{"formula": "In2BiSbTe4", "sg": "P2/m", "xc": "DFT-LDA", "remark": "without LO-TO splitting", "highest-frequency Γ mode without LO–TO splitting [cm⁻¹]": 120}
{"formula": "AgGa", "sg": "P-6m2", "xc": "DFT (PBEsol)", "remark": "without LO-TO splitting", "highest-frequency Γ mode without LO–TO splitting [cm⁻¹]": 184}
{"formula": "SrPtCu4", "sg": "P-6m2", "xc": "PET-OMAD-S (machine-learned potential)", "remark": "without LO-TO splitting", "highest-frequency Γ mode without LO–TO splitting [cm⁻¹]": 234}
{"formula": "tantalum phosphide TaP", "sg": "I41md", "case": "-1.6% uniaxial strain along [110]", "xc": "PET-MAD-S 1.6+D3(BJ) (machine-learned potential)", "remark": "without LO-TO splitting", "highest-frequency Γ mode without LO–TO splitting [cm⁻¹]": 408, "measured": "unstrained TaP (I41md): highest zone-centre phonon = 411 cm⁻¹ (single crystal, Raman at room temperature)"}
{"formula": "Ra2LaSbO6", "sg": "R-3", "case": "+1.5% uniaxial strain along [11-20]", "xc": "r2SCAN meta-GGA", "remark": "without LO-TO splitting", "highest-frequency Γ mode without LO–TO splitting [cm⁻¹]": 714}
{"formula": "intermetallic VNb2", "sg": "Cmmm", "xc": "HSE06 hybrid DFT", "remark": "without LO-TO splitting", "highest-frequency Γ mode without LO–TO splitting [cm⁻¹]": 239}
{"formula": "hafnium tantalum titanium silicide HfTaTiSi6", "sg": "P2", "xc": "DFT (PBEsol)", "remark": "without LO-TO splitting", "highest-frequency Γ mode without LO–TO splitting [cm⁻¹]": 400}
{"formula": "Fe2CoGe", "sg": "P4/mmm", "xc": "HSE06 hybrid DFT", "remark": "without LO-TO splitting", "highest-frequency Γ mode without LO–TO splitting [cm⁻¹]": 273}
{"formula": "Ba2MgSe2Cl2", "sg": "I4/mmm", "case": "on the lattice of Ba2MgS2Cl2", "xc": "r2SCAN meta-GGA", "remark": "without LO-TO splitting", "highest-frequency Γ mode without LO–TO splitting [cm⁻¹]": 389}
{"formula": "Pd7Cd", "sg": "Fm-3m", "xc": "GFN1-xTB (tight binding)", "remark": "without LO-TO splitting", "highest-frequency Γ mode without LO–TO splitting [cm⁻¹]": 189}
{"formula": "K2Li2SnTe4", "sg": "Fmm2", "xc": "r2SCAN meta-GGA", "remark": "without LO-TO splitting", "highest-frequency Γ mode without LO–TO splitting [cm⁻¹]": 359}
{"formula": "indium gallium phosphide InGaP2", "sg": "Cm", "xc": "r2SCAN meta-GGA", "remark": "without LO-TO splitting", "highest-frequency Γ mode without LO–TO splitting [cm⁻¹]": 357, "measured": "InGaP2 (alloy, F-43m): highest zone-centre phonon = 372 cm⁻¹ (infrared transmission)"}
{"formula": "NaBiHf2O6", "sg": "R3", "xc": "SevenNet-0 (machine-learned potential)", "remark": "without LO-TO splitting", "highest-frequency Γ mode without LO–TO splitting [cm⁻¹]": 759}
{"formula": "intermetallic TiPdPtGa", "sg": "F-43m", "xc": "DFT (PBEsol)", "remark": "without LO-TO splitting", "highest-frequency Γ mode without LO–TO splitting [cm⁻¹]": 202}
{"formula": "L12 ZrPt3", "sg": "Pm-3m", "case": "-1.5% biaxial strain in the (001) plane", "xc": "DFT (PBEsol)", "remark": "without LO-TO splitting", "highest-frequency Γ mode without LO–TO splitting [cm⁻¹]": 189}
{"formula": "barium palladium tin silicide BaPdSnSi2", "sg": "I4mm", "case": "+1.5% shear strain between [001] and [110]", "xc": "MACE-MPA-0 (machine-learned potential)", "remark": "without LO-TO splitting", "highest-frequency Γ mode without LO–TO splitting [cm⁻¹]": 260}
{"formula": "kesterite-type Cu2ZnSnSe4", "case": "+1% biaxial strain in the (100) plane, other dimensions held", "xc": "r2SCAN meta-GGA", "remark": "without LO-TO splitting", "highest-frequency Γ mode without LO–TO splitting [cm⁻¹]": 219, "measured": "unstrained Cu2ZnSnSe4 (I-4): highest zone-centre phonon = 236 cm⁻¹ (powder, Raman)"}
{"formula": "InGaPSb", "sg": "R3m", "case": "on the lattice of InGaAsSb", "xc": "DFT (PBEsol)", "remark": "without LO-TO splitting", "highest-frequency Γ mode without LO–TO splitting [cm⁻¹]": 316}
{"formula": "cadmium zinc oxide Cd2Zn3O5", "sg": "Cm", "case": "-2.4% uniaxial strain along [100]", "xc": "HSE06 hybrid DFT", "remark": "without LO-TO splitting", "highest-frequency Γ mode without LO–TO splitting [cm⁻¹]": 563}
{"formula": "cadmium mercury sulfide CdHgS2", "sg": "C2", "case": "-1.2% biaxial strain in the (010) plane", "xc": "DFT (PBEsol)", "remark": "without LO-TO splitting", "highest-frequency Γ mode without LO–TO splitting [cm⁻¹]": 325}
{"formula": "yttrium molybdenum nitride YMoN3", "sg": "Cmcm", "xc": "r2SCAN meta-GGA", "remark": "without LO-TO splitting", "highest-frequency Γ mode without LO–TO splitting [cm⁻¹]": 940}
{"formula": "strontium hafnium platinum oxide Sr2HfPtO6", "sg": "C2/m", "case": "+3% biaxial strain in the (001) plane, other dimensions held", "xc": "DFT (PBEsol)", "remark": "without LO-TO splitting", "highest-frequency Γ mode without LO–TO splitting [cm⁻¹]": 736}
{"formula": "barium tantalum manganese oxide Ba2TaMnO6", "sg": "Fm-3m", "xc": "r2SCAN meta-GGA", "remark": "not the ground state; without LO-TO splitting", "highest-frequency Γ mode without LO–TO splitting [cm⁻¹]": 769}
{"formula": "zinc cadmium oxide ZnCdO2", "sg": "P4/mmm", "case": "+3.6% uniaxial strain along [001], other dimensions held", "xc": "r2SCAN meta-GGA", "remark": "without LO-TO splitting", "highest-frequency Γ mode without LO–TO splitting [cm⁻¹]": 420}